DFT results

YSiGeNbS8 (I-4m2); MACE-MPA-0 (machine-learned potential); second-order elastic constant C44 33.56 GPa; VRH Poisson's ratio 0.321; aggregate compressional wave velocity V_P 5.408 km s⁻¹; v_t (polycrystal) 2.776 km s⁻¹; elastic Debye temperature θ_D 328.1 K
Ba4TeSe3 (Pm-3m); GW (G0W0@PBE); theoretical E_gap 2.92 eV
InGaPAs (P3m1), -3% uniaxial strain along [0001], other dimensions held; PET-OMat-S (machine-learned potential); total energy per atom referenced to zero strain 9.234 meV atom⁻¹; uniaxial stress σ (positive in tension) -4.028 GPa
BiCl3, isolated sheet, uniaxial strain of -0.8% in the sheet plane, transverse to the shortest primitive vector; revPBE; ionization potential 7.74 eV
YLa3O6 (Cm), (001) biaxial strain, ε = -2%; PBEsol; m_e* 1.22 m0
YCaPS (P4/mmm), at the lattice parameters of CaYAsS; PBEsol; incompressibility 64 GPa
cubic TaNaO3; MACE-MPA-0 (machine-learned potential); V/N 12.6 Å³/atom [experiment: volume 12.15 Å³/atom (diffraction)]
SnCdSe2 (P-6m2); MACE-MPA-0 (machine-learned potential); wavenumber of the lowest-lying optical phonon at the Brillouin zone centre (negative if imaginary) 18.69 1/cm